Simulation summary

Task: estimate the r2SCAN+rVV10 result for Hg₆GeS₈ (P4̄2m).
Answer: computed bandgap energy 0.53 eV

Task: estimate the r2SCAN+rVV10 result for CsHf₂OTe₂ (P4/mmm).
Answer: density 7.75 g/cm³, signed distance to the hull of all other phases (positive above) 97 meV/atom, atomisation energy per atom 5.31 eV/atom and electronic DOS g(E_F) 0.21 per eV per atom

Q: What does r2SCAN+rVV10 give for Cs₂Pr₆MgBr₂₀ (Fm3̄m)?
A: The bulk modulus is 40 GPa.

Q: What does r²SCAN give for a LaMg₈(4 1 1) slab (I4/mmm)?
A: The surface energy is 0.80 J/m².

Q: What does r²SCAN give for Ta₃Sb (P4/nmm)?
A: The bulk modulus is 66 GPa.

Task: estimate the r²SCAN result for Ta₂Au₆Al (Fmmm).
Answer: density 16.98 g/cm³, signed distance to the hull of all other phases (positive above) 74 meV/atom, atomisation energy per atom 4.56 eV/atom and electronic DOS g(E_F) 0.36 per eV per atom

Task: estimate the HSE06 result for Rb₂Ba₂SeS₂ (R3̄m).
Answer: cell volume per atom 35.9 Å³/atom

Q: What does r2SCAN+U give for CuGeO₃ (copper germanate) (R3̄)?
A: The bulk modulus is 74 GPa.
In experiments on CuGeO3 (Pmma), the bulk modulus is 40 GPa (energy-dispersive synchrotron X-ray diffraction).

Q: What does r2SCAN+rVV10 give for Sr10(AsO4)6(O2) (P-6)?
A: The cell volume per atom is 15.3 Å³/atom.

Q: What does r2SCAN+rVV10 give for MgIn2 (I4/mmm)?
A: The ΔH_f is -0.07 eV/atom.

Task: estimate the MS2 result for an interstitial O atom in Cr3Si-type Nb₃Sb.
Answer: net spin moment change of the simulation cell after inserting one oxygen atom 0.00 μ_B

Task: estimate the HSE06+D3 result for Pb₂UO₅ (P2₁/c).
Answer: total magnetic moment per atom 0.00 μ_B/atom